Calculated properties

Na3InGa2O6 (sodium indium gallium oxide) (space group C2/m)
functional: r2SCAN+rVV10
bulk modulus: 128 GPa

ScIr5As (scandium iridium arsenide) (space group P4/mmm)
functional: r2SCAN meta-GGA
volume: 15.4 Å³ per atom

Li3MgTaO5 (lithium magnesium tantalum oxide) (space group P-1), (010) face
functional: GGA-PBEsol
surface energy σ: 0.83 J m-2

nickel monosilicide (space group Cmcm)
functional: r2SCAN meta-GGA
volume: 11.4 Å³ per atom
measured: NiSi (Pnma): volume = 12.15 Å³/atom (diffraction)

CsNb16Si4Te16 (space group P4/m)
functional: r2SCAN+rVV10
mass per unit volume: 5.97 g/cm3
decomposition energy ΔEd (compound minus competing phases): 3 meV per atom
cohesive energy: 5.31 eV atom⁻¹
DOS at the Fermi level: 0.12 per eV per atom

Be2(NH3)Te2 (space group Cmc2_1)
functional: r2SCAN+rVV10
E_form: -0.48 eV atom⁻¹

orthorhombic palladium disulfide (space group Pbca)
functional: r2SCAN+rVV10
volume: 19.1 Å³ per atom
measured: volume = 18.99 Å³/atom (diffraction)

Pd3Se8 (space group R-3), (11-20) surface
functional: r2SCAN meta-GGA
electron work function: 5.18 eV

LiCu3ZnSi2S7 (space group P1), (104) face
functional: r2SCAN meta-GGA
remark: may be polar
surface energy σ: 0.54 J m-2

delafossite silver aluminate (space group R-3m)
functional: r2SCAN meta-GGA
mass per unit volume: 6.30 g/cm3
decomposition energy ΔEd (compound minus competing phases): -59 meV per atom
cohesive energy: 5.21 eV atom⁻¹

intermetallic Y7Ni22 (space group Fm-3m), (311) face
functional: r2SCAN meta-GGA
surface energy σ: 1.98 J m-2

AgB3O5 (space group P212121)
functional: DD-r2SCANH with spin-orbit coupling
DD-r2SCANH minimum direct gap minus fundamental gap: 0.00 eV